DFT results

Task: estimate the DFT (r2SCAN) result for AsSe₃Tl₃ (R3m).
Answer: bulk modulus 19 GPa

Q: What does HSEsol give for ZrSnS3 (Pnma)?
A: The calculated band gap is 1.45 eV.
In the lab, it shows a band gap of 1.16 eV (powder, optical measurement).

Q: What does r2SCAN+U give for Cl₂CuO₂Sr₂ (I4/mmm)?
A: The spin moment of Cu is 0.58 μB.
In the lab, it shows an ordered moment of 0.34 μB (K2NiF4 type, single crystal, for Cu, 10 K, neutron diffraction).

Q: What does HSE06+D3 give for green phase BaCuO₅Tm₂?
A: The volume is 12.7 Å³ per atom.
As measured, BaCuO5Tm2 (Pnma) has a volume of 13.28 Å³/atom (diffraction).

Q: What does revPBE give for alpha-NaO₃V?
A: The energy of formation is -2.25 eV per atom.
As measured, it has a formation enthalpy of -1147 kJ/mol (monoclinic, 298 K).

Q: What does r2SCAN0 give for RbCuZrS3 (Cmcm)?
A: The volume is 22.6 Å³ per atom.

Task: estimate the B3LYP result for BaCuSeF (P4/nmm).
Answer: calculated least direct gap 2.79 eV
In experiments on it, the band gap is 3.0 eV (P4/nmm, 298 K, bulk, undoped).

Task: estimate the r2SCANh result for orthopyroxene GeMnO₃ (remark: in its own antiferromagnetic order).
Answer: net moment 0.00 μB per atom